Simulation summary

r2SCAN predicts that TaNbAs₂Se₂ (space group C2/c, no. 15) has a heat of formation of -0.66 eV per atom.
r2SCAN gives a neutral Nb vacancy (next to 1 C and 5 N) in Ti₅Nb₃C₂N₆ (space group Pm, no. 6) (32-atom host supercell) a mean radial shift ⟨Δr⟩ of the defect's first neighbours (negative if inward) of 0.049 Å and a maximum host-atom displacement of 0.115 Å.
PET-OMAD-S+D3(BJ) (machine-learned potential) predicts that Mg₄Se₂I₃Br (space group Cm, no. 8) has a heat of formation of -1.41 eV per atom.
HSE06 predicts that neutral O at an interstitial site in Ba₈RhPt₃ (space group R3̄m, no. 166) (24-atom host supercell) has an average DOS within approximately ±0.4 eV of the Fermi level of 0.506 states/eV per atom.
PBEsol gives In₃Se₂S₂ (space group C2/m, no. 12) an average DOS within approximately ±0.2 eV of the Fermi level of 0.184 states/eV per atom.
vdW-DF predicts that NbW3Se5Te3 (space group P3m1) has an average DOS within approximately ±0.4 eV of the Fermi level of 0.260 states/eV per atom.
r2SCAN gives a (100)-oriented Li₂Ta₃N₅ surface (space group C2/m, no. 12) (9.7-Å-thick slab) an average DOS within approximately ±0.2 eV of the Fermi level of 0.145 states/eV per atom.
HSEsol gives a neutral Sc vacancy (site 2 of 2) in Sc₂InGaO₆ (space group R3, no. 146) (40-atom host supercell) a calculated largest gap near E_F of 2.667 eV, a calculated E_gap (HOMO-LUMO) of 1.421 eV, a net μ_spin per cell of 3 μ_B and a largest on-site spin moment of 0.689 μ_B.
optB88-vdW predicts that neutral antisite Te on the Ag sublattice (site 1 of 2) in AgSbTe₂ (space group P3̄m1, no. 164) (pure-element reservoirs, 36-atom supercell) (remark: doubtful: it includes the strain energy of another functional's geometry) has a formation energy E_f of -0.03 eV.
rev-vdW-DF2 gives a sheet of SnSi4C3Ge2 (space group Imm2) (1 layer) an average DOS within approximately ±0.2 eV of the Fermi level of 0.180 states/eV per atom.
TASK predicts that a sheet of ZrS2I2 (space group C2/m) (2 layers) has an electron affinity of 4.26 eV.
r²SCAN+rVV10 gives NiMoO₄ (space group Cmcm, no. 63) a largest on-site spin moment of 1.691 μ_B. Measurements on NiMoO4 (C2/m) find an ordered moment of 1.45 μB (for Ni, 1.5 K, neutron powder diffraction).
r²SCAN+D3(BJ) gives Sb₂S₃ (space group P1̄, no. 2) a conduction-band effective mass of 0.60 m_0.
HISS predicts that SmScO₃ (space group Pnma, no. 62) has a total magnetic moment per atom of 1.00 μB per atom.
PBEsol predicts that a (010)-oriented MgNi₂As surface (space group Cmcm, no. 63) (9.6-Å-thick slab) has a workfunction of 3.75 eV.
HSE06 gives neutral antisite Ge on the Rh sublattice in CaRhGe₂ (space group C2/m, no. 12) (32-atom host supercell) an average DOS within approximately ±0.4 eV of the Fermi level of 0.308 states/eV per atom.
r²SCAN+rVV10 predicts that a Pb atom occupying an Al lattice site (site 2 of 3) in La₂PtCu₃Al₄ (space group C222, no. 21) (1 in every 12 substituted) has a substitutional energy of 0.38 eV.
r²SCAN+D3(BJ) predicts that a Ti atom occupying a Sc lattice site (next to 8 Ag) in Sc₅RhAg₄ (space group P4/mmm, no. 123) (1 in every 20 substituted) (remark: doubtful: it includes the strain energy of another functional's geometry) has a substitutional energy of 0.86 eV.
PBEsol gives CdHgZn₂TeSe₃ (space group Pm, no. 6) a heat of formation of -0.42 eV per atom.
r2SCAN predicts that the neutral C self-interstitial in Zr₈CO₃ (space group C2/m, no. 12) (36-atom host supercell) has a maximum host-atom displacement of 0.148 Å.
optPBE-vdW predicts that Al substituting for Si in YRh4Si2 (space group P42/mnm) (1 in 8) has an average DOS within approximately ±0.4 eV of the Fermi level of 0.676 states/eV per atom.
MACE-MPA-0+D3(BJ) (machine-learned potential) predicts that Ag₂CdSiS₃Se (space group Cm, no. 8) has a heat of formation of -0.46 eV per atom.
r2SCAN predicts that B1 YbAs (remark: doubtful) has an average DOS within approximately ±0.4 eV of the Fermi level of 5.059 states/eV per atom.
SOGGA11 predicts that CuRhAl₃ (space group P3m1, no. 156) has an average DOS within approximately ±0.4 eV of the Fermi level of 0.249 states/eV per atom and a formation energy referenced to the P3̄m1 phases of Cu₂Al₃ and Rh₂Al₃ of -119.8 meV per atom.
HSEsol gives a sheet of Y₂GeCl₂ an electron affinity of 3.98 eV.
HSE12s gives a (110)-oriented Rb₂AgRhCl₆ surface (space group Fm3̄m, no. 225) (10.5-Å-thick slab) a VBM depth below vacuum of 7.42 eV.
HSE06 predicts that a neutral Cu vacancy in BaCu₂Al₃ (space group Cmcm, no. 63) (24-atom host supercell) has an average DOS within approximately ±0.4 eV of the Fermi level of 0.263 states/eV per atom.
LDA predicts that Sc₂Ge (space group P4/nmm, no. 129) has an average DOS within approximately ±0.2 eV of the Fermi level of 0.881 states/eV per atom.
HSE06 gives a Te atom occupying an As lattice site in In₃AlAs₄ (space group I4̄2m, no. 121) (1 in every 16 substituted) a substitutional energy of 0.95 eV.
r2SCAN gives the (110) surface of Mg2RhAu (space group P4/mmm) (9.1 Å film) a workfunction of 4.34 eV.
HSE06 gives the (001) surface of Rh2In5 (space group C2/m) (14.3 Å film) an average DOS within approximately ±0.2 eV of the Fermi level of 0.371 states/eV per atom.
rVV10 gives a Sn atom occupying a Zn lattice site in wurtzite ZnTe (space group P6₃mc, no. 186) (1 in every 18 substituted) (remark: doubtful: it includes the strain energy of another functional's geometry) a substitutional energy of 1.40 eV.